crystal & symmetry & system & theory & remark & result & experiment \\
\hline
Sr2Sn & Fm-3m & - & r2SCAN meta-GGA & without LO-TO splitting & highest Γ-point phonon frequency 113 cm⁻¹ & - \\
In2Al5As6P & R3m & - & HISS & - & calculated lowest direct bandgap 2.179 eV & - \\
InPbO3 & P-31m & - & r2SCAN meta-GGA & - & density 6.647 g/cm³; mean nearest-neighbour (NN) spacing 2.109 Å; unit-cell parameter a 5.580 Å; unit-cell parameter c 6.856 Å; average nearest-neighbor distance at the 6-coordinate In site 2.161 Å & - \\
Sn3Ge3Se4Te2 & Cm & - & DFT-LDA & doubtful: the gap is so narrow that the bands may be crossed or inverted & calculated Eg 0.14 eV & - \\
Sr3Al2As4 & C2/c & biaxial ε∥ = +0.75%, (100) plane & r2SCAN meta-GGA & - & volume per atom 27.3 Å^3/atom & - \\
HfO2 (hafnium(IV) oxide) & P4_2/nmc & [001], [110] shear strain component = +5.4% & r2SCAN meta-GGA & - & lowest ω_opt(Γ) (< 0 if imaginary) 82.68 cm⁻¹ & - \\
NaLiV2S4 & P-3m1 & - & PET-OMAD-S (machine-learned potential) & without LO-TO splitting & highest Γ-point phonon frequency 451 cm⁻¹ & - \\
MgAg2SnS4 & I-4 & - & vdW-DF3-opt2 & - & formation energy -0.64 eV/atom & - \\
Nb2CrMn & Fm-3m & -1% uniaxial strain along [001] & HSE06 hybrid DFT & - & average DOS within approximately ±0.2 eV of the Fermi level 0.688 states/eV per atom; mean Fermi velocity ⟨vF⟩ 4.896 10⁵ m/s; strain energy 1.653 meV per atom; applied uniaxial stress (σ > 0 for tension) -4.008 GPa & - \\
Rb2InBiBr5Cl & P1 & - & CAM-B3LYP & - & largest normal-mode wavenumber at the simulation cell's Brillouin-zone center 186.7 cm⁻¹; mixing enthalpy with respect to R3 Rb2InBiCl6 and R3 Rb2InBiBr6 0.195 meV per atom & - \\
BaSnF4 & Amm2 & - & DFT (PBEsol) & - & formation energy -3.06 eV/atom & - \\
MgZn5CdSe7 & Cm & - & r2SCAN+rVV10 & - & volume per atom 23.7 Å^3/atom & - \\
Mg2HgZn5Se8 & P3m1 & uniaxial strain ∥ [11-20]: +1.5% & DFT (PBEsol) & - & strain energy 1.000 meV per atom; applied uniaxial stress (σ > 0 for tension) 0.879 GPa & - \\
Ni2CuIn & Pmmm & - & HSE06 hybrid DFT & doubtful: it includes the strain energy of another functional's geometry & total energy with respect to the I4/mmm structure 66.42 meV per atom & - \\
Co2ZrGe2 & I4/mmm & - & HSE03 & - & lowest ω_opt(Γ) (< 0 if imaginary) 142.8 cm⁻¹ & - \\
BaCF & C2/m & biaxial ε∥ = +1.2%, (001) plane & DFT (PBEsol) & - & lowest ω_opt(Γ) (< 0 if imaginary) 53.78 cm⁻¹; mean high-frequency relative permittivity 2.986; n∞ (orientational average) 1.728 & - \\
Ti3Ga & Pm-3m & - & DFT (PBEsol) & - & volume per atom 15.6 Å^3/atom & Ti3Ga (P63/mmc): volume = 16.54 Å³/atom (diffraction) \\
Li2RaPbSe4 & I-42m & - & MS0 & - & formation energy -1.14 eV/atom & - \\
Ba5SSe4 & Immm & - & HSE06 hybrid DFT & - & calculated Eg 2.86 eV & - \\
Al2AsSb & I-42d & - & DFT (PBEsol) & doubtful & mean high-frequency relative permittivity 11.00; directionally averaged lattice thermal conductivity κL at 300 K 29.68 W m⁻¹ K⁻¹; lattice thermal conductivity κ⊥ (normal to c) at 300 K 30.11 W m⁻¹ K⁻¹; lattice thermal conductivity parallel to c (300 K) 28.81 W m⁻¹ K⁻¹; isotropic average of the lattice thermal conductivity tensor at 300 K in the absence of isotopic disorder 30.11 W m⁻¹ K⁻¹; n∞ (orientational average) 3.317 & - \\
Sc2SnO & R-3m & - & DFT (PBEsol) & - & average DOS within approximately ±0.2 eV of the Fermi level 0.474 states/eV per atom; mean Fermi velocity ⟨vF⟩ 4.992 10⁵ m/s; modulus of rigidity (Hill average) 57.93 GPa; VRH-averaged elastic modulus E 148.3 GPa; elastic stiffness c11 193.7 GPa; elastic stiffness c12 66.47 GPa & - \\
Cd4Zn2Al & I4/mmm & - & optB86b-vdW & - & volume per atom 20.7 Å^3/atom & - \\
Ag2CdHfSe2Te2 & Fmm2 & - & r2SCAN meta-GGA & without LO-TO splitting & highest Γ-point phonon frequency 224 cm⁻¹ & - \\
InAsO2 & R-3m & - & HSE06 hybrid DFT & without LO-TO splitting & highest Γ-point phonon frequency 579 cm⁻¹ & - \\